First-principles data

crystal & space group & system & expt. & method & remark & result \\
\hline
tetragonal HfW$_2$N & P4/nmm, #129 & - & - & DFT (PBEsol) & without LO-TO splitting & maximum zone-center phonon frequency (no LO-TO splitting) 587 cm^-1 \\
orthorhombic HgCd$_3$Te$_4$ & Amm2, #38 & - & - & DFT (PBEsol) & - & volume 34 Å3/atom \\
orthorhombic TiNi$_5$ & Cmmm, #65 & - & - & HISS & - & lowest zone-center optical phonon frequency (negative if imaginary) 175.0 cm^-1 \\
trigonal AgPd & P3m1, #156 & - & - & HSEsol+SOC & - & electronic density of states near the Fermi level (within about 0.2 eV) 0.458 states/eV per atom; mean Fermi velocity ⟨v$_F$⟩ 6.265 10⁵ m/s \\
rhombohedral lanthanum gallate & - & - & volume = 11.91 Å³/atom (diffraction) & PET-OMAD-S (machine-learned potential) & - & volume 12 Å3/atom \\
orthorhombic MgSiO$_3$ (magnesium metasilicate) & Ibam, #72 & - & MgSiO3 (Pbca): volume = 10.42 Å³/atom (diffraction) & r2SCAN meta-GGA & - & volume 14 Å3/atom \\
rhombohedral Ga$_2$Al$_3$As$_5$ & R3m, #160 & - & - & r2SCAN meta-GGA & without LO-TO splitting & maximum zone-center phonon frequency (no LO-TO splitting) 386 cm^-1 \\
wurtzite AlN & P63mc & +4.5% shear strain between [1-100] and [11-20] & - & r2SCAN meta-GGA & - & strain energy 8.931 meV/atom; tangential stress 6.121 GPa \\
NbS & P-6m2 & - & - & rSCAN & doubtful: it includes the strain energy of another functional's geometry & formation enthalpy -1.1 eV atom⁻¹ \\
monoclinic TaWSe$_3$S & Pm, #6 & - & - & r²SCAN+D3(BJ) & - & cell parameter a 5.802 Å; b-axis length 3.347 Å; unit cell dimension c 6.607 Å; ρ 8.565 g/cm3; mean nearest-neighbour (NN) spacing 2.489 Å; mean interatomic distance between sulfur and its 3 nearest neighbouring atoms 2.427 Å \\
trigonal Cd$_2$ZnF$_6$ & P$\bar{3}$m1, #164 & - & - & DFT (PBEsol) & - & electron band mass 0.33 m₀ \\
Mo4Al3 & I4/mmm & - & - & DFT-LDA & - & electronic density of states near the Fermi level (within about 0.2 eV) 0.636 states/eV per atom \\